Calculated properties

Within r²SCAN, RhAu2Zn3 (space group P4/mmm) is found to have a unit-cell parameter a of 3.030 Å, a lattice constant c of 9.719 Å, a mass per unit volume of 12.90 g cm⁻³, an average distance from each atom to its closest neighbor of 2.661 Å and a minimum interatomic distance of 2.582 Å.

A Pb atom occupying a Ga lattice site (Pb_Ga) in trigonal GaIrSrO6 (space group P312, no. 149) (1 in 6) was studied in PBEsol, where its density of electronic states g(E) within roughly 0.4 eV on either side of the Fermi level equals 0.638 states/eV per atom.

a rhombohedral SrGeF(11-20) slab (space group R-3m, no. 166) (8.1 Å film) was studied in MS0 (remark: doubtful: it includes the strain energy of another functional's geometry), where its surface energy per unit area equals 0.66 J m⁻².

monoclinic ordered TiMoSe3.5Te0.5 (space group Pm, no. 6) was studied in r²SCAN+rVV10, where its volume equals 21.8 A^3/atom.

Within GAM, a Mn atom occupying a Cu lattice site (Mn_Cu) in alpha-GaCuO2 (25% Mn) (remark: doubtful: the moment doesn't fit the electron count, so bands are partly filled on this k-mesh) is found to have a net spin magnetisation per cell of 4.128 Bohr magnetons and a largest on-site spin moment of 4.044 Bohr magnetons.

A15 PdV3 was studied in HSE06, where its volume equals 13.5 A^3/atom. As measured, it has a volume of 14.07 Å³/atom (diffraction).

a tetragonal AlPdMg4(1 0 0) slab (space group I422, no. 97) (16.8 Å film) was studied in PBEsol, where its surface energy per unit area equals 0.99 J m⁻².

Zr substituting for Ca in CaFePN (space group P4/nmm) (1 in 8) was studied in r²SCAN+SOC, where its density of electronic states g(E) within roughly 0.4 eV on either side of the Fermi level equals 0.411 states/eV per atom.

a tetragonal USbSe(1 0 0) slab (space group P4/nmm, no. 129) (4.1 Å film) was studied in PBEsol, where its calculated energy gap equals 0.00 eV.

Within r²SCAN+SOC, Ca substituting for Mg (site 2 of 3) in Mg6LaCu2 (space group P4/mmm) (1 in 24) (remark: doubtful: it includes the strain energy of another functional's geometry) is found to have a ΔE_sub of 0.29 eV.

a monoclinic InIr(0 1 0) slab (space group C2/m, no. 12) (6.7 Å film) was studied in r²SCAN+SOC, where its density of electronic states g(E) within roughly 0.2 eV on either side of the Fermi level equals 0.722 states/eV per atom.

A neutral interstitial H atom (H_i) in orthorhombic MoTiW2S8 (space group Pmm2, no. 25) (24-atom cell) was studied in rVV10, where its density of electronic states g(E) within roughly 0.4 eV on either side of the Fermi level equals 0.220 states/eV per atom.

a hexagonal BiSnAu2(11-20) slab (space group P-6m2, no. 187) (6.7 Å film) was studied in PBEsol, where its surface energy per unit area equals 0.66 J m⁻².

Within LDA, Sc substituting for Cr (12-fold site) in Cr (space group Pm-3n) (1 in 32) is found to have a density of electronic states g(E) within roughly 0.4 eV on either side of the Fermi level of 0.952 states/eV per atom.

orthorhombic PbCdRbCs (space group Ama2, no. 40) was studied in HSE06, where its volume equals 46.7 A^3/atom.

Within HISS, a hexagonal SnCdS2(10-10) slab (space group P6_3mc, no. 186) (14.1 Å film) (remark: doubtful: the cells may differ in a second way, such as a distortion that only some of them made, so their differences needn't come from the stated change) is found to have an E_vac − E_CBM of 3.55 eV.

A Zr atom occupying a Hf lattice site (Zr_Hf) in cubic Mn4VHf (space group F-43m, no. 216) (1 in 4) was studied in PBEsol+DMFT, where its largest paramagnetic-state d-shell local moment at long times equals 0.619 Bohr magnetons and its largest instantaneous d-electron local moment equals 2.090 Bohr magnetons.

Within r²SCAN, a neutral vacancy on the Si sublattice (V_Si) (site 4 of 4) in monoclinic Ni3RuTi4Si4 (space group Pm, no. 6) (24-atom cell) is found to have a density of electronic states g(E) within roughly 0.4 eV on either side of the Fermi level of 0.715 states/eV per atom.

monoclinic Fe2Mn5 (space group C2/c, no. 15) was studied in MS-B86bl (remark: doubtful: it includes the strain energy of another functional's geometry), where its heat of formation equals 0.22 eV atom⁻¹.

monoclinic ordered GeSe0.25Te0.75 (space group P2/c, no. 13) was studied in PET-OMat-S (machine-learned potential), where its volume equals 27.1 A^3/atom.

orthorhombic HgBeS2 (space group Pmn2_1, no. 31) was studied in r²SCAN+SOC, where its calculated energy gap equals 1.44 eV.

A Mn atom occupying a Ca lattice site (Mn_Ca) in scheelite WCaO4 (1 in 8) was studied in PBEsol+DMFT, where its largest paramagnetic-state d-shell local moment at long times equals 4.885 Bohr magnetons and its largest instantaneous d-electron local moment equals 4.897 Bohr magnetons.

tetragonal Ni3PtGe2 (space group P4mm, no. 99) was studied in MACE-MPA-0 (machine-learned potential), where its stiffness matrix element C11 equals 182.4 GPa, its stiffness matrix element C12 equals 149.2 GPa, its stiffness matrix element C13 equals 125.9 GPa, its stiffness matrix element C33 equals 247.1 GPa and its stiffness matrix element C44 equals -73.27 GPa.

Within BEEF-vdW, a neutral B interstitial in Zr6BI12 (space group R-3) (38-atom cell) is found to have a density of electronic states g(E) within roughly 0.4 eV on either side of the Fermi level of 0.324 states/eV per atom.

A neutral interstitial F atom (F_i) in trigonal InBi2Sb3Te9 (space group P3m1, no. 156) (45-atom cell, from the pure elements) was studied in r²SCAN+D3(BJ), where its formation energy E_f equals -2.38 eV.

A neutral B vacancy in Ti2FeRh5B2 (space group P4/mbm) (40-atom cell, from the pure elements) was studied in PBEsol, where its formation energy E_f equals 1.02 eV.

an orthorhombic TiGe(0 0 1) slab (space group Cmcm, no. 63) (9.2 Å film) was studied in vdW-DF2, where its work function Φ equals 3.94 eV.

Within HSE06, an In atom occupying an Al lattice site (In_Al) in tetragonal AlAgYLa (space group P4mm, no. 99) (1 in 8) is found to have a density of electronic states g(E) within roughly 0.4 eV on either side of the Fermi level of 0.557 states/eV per atom.

A (11-20) film of Ta4SnC2P (about 8 Å thick (on the ordered crystal's own axes), with Si for the outermost Sn) was studied in HSE06, where its calculated energy gap equals 0.00 eV.

A neutral Ir vacancy in HfTiIr2Co2Zn2 (space group P-4m2) (32-atom cell, from the pure elements) was studied in r²SCAN+rVV10, where its formation energy E_f equals 2.39 eV.

Within r²SCAN, a Sb atom occupying a Si lattice site (Sb_Si) in monoclinic Zn2AuLaSi (space group C2, no. 5) (1 in 5) is found to have a ΔE_sub of -0.22 eV.

A neutral Zr-on-Hf antisite defect (Zr_Hf) in hexagonal ordered Hf0.5Zr0.5 (space group P-6m2, no. 187) (under +3% of biaxial strain in the (0001) plane, 36-atom cell, Hf-rich) was studied in TPSS (remark: doubtful: it includes the strain energy of another functional's geometry), where its formation energy E_f equals -0.03 eV.